Simulation summary

compound, space group, case, functional, volume [Å³ per atom], measured
orthorhombic HfSn3Zr4O2, "Fmmm, No. 69", -, r2SCAN, 19.6, -
rhombohedral Mg2Zn3SSe4, "R3m, No. 160", +0.8% biaxial strain in the (10-10) plane, r²SCAN+D3(BJ), 23.2, -
tetragonal HfZrTi2As2, "I4mm, No. 107", -, HSE06, 17.3, -
trigonal GaGeO3, "P-31m, No. 162", -3.6% uniaxial strain along [11-20], SevenNet-0 (machine-learned potential), 12.9, -
VCrW, I4mm, -, r2SCAN, 13.4, -
NiAs-type AlP, P63/mmc, at 4 GPa, HSE06, 15.4, -
trigonal Ti2AgAl3, "P3m1, No. 156", -, rSCAN, 16.7, -
Mg2CdTe3, Cmc21, -, optB88-vdW, 34.6, -
orthorhombic La2AuAg3, "Pmm2, No. 25", at 2 GPa, vdW-DF-cx, 22.5, -
orthorhombic Hf3C, "Immm, No. 71", -, MACE-MPA-0 (machine-learned potential), 18.0, -
hexagonal BaZnBO3F, "P-6, No. 174", +3% biaxial strain in the (11-20) plane, r2SCAN, 14.1, unstrained BaZnBO3F (P-6): volume 13.59 Å³/atom (diffraction)
monoclinic Ag2SiS3, "Cc, No. 9", -3% uniaxial strain along [010], PBEsol, 20.3, -
rhombohedral CaCd2Zn2Te5, "R3m, No. 160", +1.5% uniaxial strain along [0001], PET-MAD-S 1.6 (machine-learned potential), 34.2, -
orthorhombic nickel monogermanide, -, -1% uniaxial strain along [001], HSE06, 13.1, unstrained NiGe (Pnma): volume 13.40 Å³/atom (diffraction)
rhombohedral aluminum(III) oxide, "R3m, No. 160", -1.2% biaxial strain in the (10-10) plane, rMS-RPBEl, 9.2, unstrained Al2O3 (R-3c): volume 8.47 Å³/atom (diffraction)
rhombohedral Ba6MgZnO8, "R32, No. 155", -, r2SCAN, 18.8, -
Nb3Pd2, I4/mmm, +3% biaxial strain in the (001) plane, r2SCAN, 17.1, -
monoclinic AlSbO2, "C2/m, No. 12", -, MACE-MPA-0 (machine-learned potential), 12.9, -
hexagonal Zr6NiIn2, "P-62m, No. 189", -, HSE06, 21.6, -
hexagonal WPt5, "P-62m, No. 189", -, SevenNet-0 (machine-learned potential), 15.7, -
orthorhombic ordered ZrSe0.5S0.5, "Imma, No. 74", -, BEEF-vdW, 20.1, -
orthorhombic ordered Ge0.5Si0.5, "Iba2, No. 45", -, r2SCAN, 19.6, -
trigonal Co5Pd, "P-3m1, No. 164", at 5 GPa, CHGNet 0.3.0 (machine-learned potential), 11.5, -
cubic ZnLaYAl, "F-43m, No. 216", -, LAK, 26.3, -
tetragonal AgHg2InSe4, "I-42m, No. 121", -, r2SCAN, 28.8, -
tetragonal MoPt2, "I4/mmm, No. 139", -, GAM, 15.7, MoPt2 (Immm): volume 14.77 Å³/atom (diffraction)
zinc-blende boron monophosphide, -, -, PET-MAD-S 1.6 (machine-learned potential), 11.7, volume 11.68 Å³/atom (diffraction)
HfSSe, P3m1, -, r²SCAN+rVV10, 23.7, -
orthorhombic Na2GeBr2Cl2, "Cmmm, No. 65", +3% uniaxial strain along [010], PBEsol, 27.0, -
orthorhombic LaLuS3, "Cmcm, No. 63", -, PBEsol, 22.7, -
tetragonal K2Na2OSe, "P4mm, No. 99", +1.6% biaxial strain in the (100) plane, PBEsol, 22.8, -
Be2SnGeBi2As2, C2, -, SG4, 24.5, -